Simulation summary

* La4Si3 in I-43d, V_La×, 28-atom cell: HSEsol electronic DOS in a window of about ±0.4 eV centered on the Fermi energy 0.536 states/eV per atom
* Zr3Fe in P4/mmm: hybrid DFT (HSE06) computed band gap 0.00 eV
* In3LaY2Ga3 in Amm2: DFT (PBEsol) formation enthalpy -0.57 eV per atom
* Ba2RhNi2 in R-3m: DFT (r2SCAN) cell volume per atom 29.4 Å^3/atom
* Mg2SeTe in R-3m, (11-20) surface, 10.0 Å film: DFT (PBEsol) surface energy σ 0.68 J/m²
* (100) MgPd8 surface in I4/mmm, 8.3 Å film: DFT (r2SCAN) surface energy σ 1.82 J/m²
* ordered Cd0.5Hg0.5S in P3m1: HSE12s computed band gap 1.24 eV
* Pb4Sn4Se3Te5 in Cm, V_Pb× (site 1 of 3), 32-atom cell: DFT (r2SCAN) average displacement of first-nearest-neighbor atoms away from the defect site 0.123 Å, largest displacement of a host atom 0.364 Å
* CrPd14Ag in P4/mmm, Ni substituting for Pd (site 1 of 5), 1 in 28: DFT (r2SCAN) cell parameter a 5.533 Å, c lattice constant 7.796 Å, mean distance between the dopant and its 12 nearest neighbours 2.724 Å, ΔV_atom/V_atom -0.651 %
* ZrFe4Al8 in C2/m, neutral Fe-on-Al antisite (14-fold site), 26-atom cell, from the pure elements: PET-OMat-S (machine-learned potential) E_f 0.62 eV
* (11-20) ordered In0.5Al0.5Sb surface in R3m, 4.5 Å film: DFT (PBEsol) CBM depth below vacuum 3.79 eV
* ordered In0.625Al0.375Sb in Pm, V_Sb× (site 5 of 8), 32-atom cell, from the pure elements: hybrid DFT (HSE06) (remark: doubtful: it includes the strain energy of another functional's geometry) E_f 2.77 eV
* alpha-copper(I) tetrabromoaluminate: hybrid DFT (HSE06) cell parameter a 5.975 Å, c lattice constant 10.51 Å, crystallographic density D_x 3.629 g/cm3, mean nearest-neighbour (NN) spacing 2.348 Å, shortest interatomic distance d_min 2.317 Å; vs expt.: a = 5.732, c = 10.605 Å (single crystal, single-crystal X-ray diffraction)
* barium trisulfide (BaS3) in Aea2, (010)-oriented surface, 8.6 Å film: PBEsol+D3 computed minimum direct energy gap 1.424 eV; vs expt.: BaS3 (P-421m): optical gap = 2.6 eV (give or take 0.1, at room temperature, from a Tauc plot of transmittance, on a polycrystalline film)
* Ge6TeSe5 in Cm: LAK (remark: doubtful: it includes the strain energy of another functional's geometry) formation enthalpy -0.06 eV per atom
* (10-10) LaIrSb surface in P-62m, 6.5 Å film: DFT (PBEsol) electronic DOS in a window of about ±0.2 eV centered on the Fermi energy 0.675 states/eV per atom
* Cd3Zn5S2Te6 in Cm, V_S× (next to 1 Cd and 3 Zn), 32-atom cell, from the pure elements: DFT (r2SCAN) E_f 3.11 eV
* Nb4NiPt3Si8 in I-42m: DFT (r2SCAN) crystallographic density D_x 8.634 g/cm3, mean nearest-neighbour (NN) spacing 2.532 Å, cell parameter a 5.181 Å, c lattice constant 17.77 Å, average distance d_avg from Ni to the 8 nearest atoms 2.501 Å, average distance d_avg from Pt to the 8 nearest atoms 2.530 Å
* CrNiP in P-62m, S substituting for P (9-fold site), 1 in 9: hybrid DFT (HSE06) (remark: doubtful: it includes the strain energy of another functional's geometry) substitutional energy 0.78 eV
* Cu2ZnSiS4 in Pmn21, Ta substituting for Zn, 1 in 4: DFT (PBEsol) total spin magnetic moment of the cell 1 μB, highest spin magnetic moment among all atomic sites 0.445 μB
* NiCu2In in P4/mmm, Sn_In, 1 in 8: DFT (LDA) electronic DOS in a window of about ±0.4 eV centered on the Fermi energy 0.454 states/eV per atom
* CaMg4Pd2 in P42/mnm, (001) surface, 8.8 Å film: hybrid DFT (HSE06) (remark: doubtful) electronic DOS in a window of about ±0.2 eV centered on the Fermi energy 0.476 states/eV per atom
* B20 cobalt monosilicide in P2_13, Mo_Co, 1 in 16: LAK (remark: doubtful: it includes the strain energy of another functional's geometry) substitutional energy 1.33 eV
* Zr4Ni3PdBi4 in Fmm2: r2SCAN+D3(BJ) average distance d_avg from Pd to the 9 nearest atoms 2.708 Å